C4H5ClN2O4 (P21/c): calculated and measured properties

Volume. Calculations give 10.04 Å³/atom with rVV10, 10.18 Å³/atom with HSE06+D3, 9.999 Å³/atom with CHGNet 0.3.0+D3(BJ) (machine-learned potential), 9.81 Å³/atom with r2SCAN+rVV10 and 9.938 Å³/atom with r2SCAN+D3(BJ). Experiment gives 10.63 Å³/atom (294 K, diffraction).